[r2SCAN+rVV10] monoclinic Cd3AsI3 (Pm, No. 6): volume = 36.6 Å³/atom
[r²SCAN] Cu3SbSe4 (I-42m): volume = 22.6 Å³/atom [experiment: volume 22.59 Å³/atom (diffraction)]
[r²SCAN] monoclinic Ba2SiTe4 (P21/m, No. 11): volume = 38.2 Å³/atom
[r²SCAN] cubic Zr6Rh7Ga16 (Fm-3m, No. 225): volume = 16.1 Å³/atom
[r²SCAN] orthorhombic HfTa3Si2 (Fmm2, No. 42): volume = 16.5 Å³/atom
[r²SCAN] hexagonal SmFe2H6 (P6/mmm, No. 191): volume = 8.1 Å³/atom
[r2SCAN+U] triclinic Na2Cu5Si4O14 (P-1, No. 2): volume = 11.8 Å³/atom
[r²SCAN] L12 ScGa3: volume = 16.9 Å³/atom [experiment: volume 17.17 Å³/atom (diffraction)]
[r2SCAN+U] triclinic LiCr2Mo3O12 (P-1, No. 2): volume = 13.7 Å³/atom
[r2SCAN+U+rVV10] CuCrO2 (R-3m): volume = 10.8 Å³/atom [experiment: volume 10.91 Å³/atom (diffraction)]
[r²SCAN] alpha-Be3N2: volume = 6.7 Å³/atom [experiment: volume 6.75 Å³/atom (diffraction)]
[rev-vdW-DF2] monoclinic InAsS3 (Cm, No. 8): volume = 21.7 Å³/atom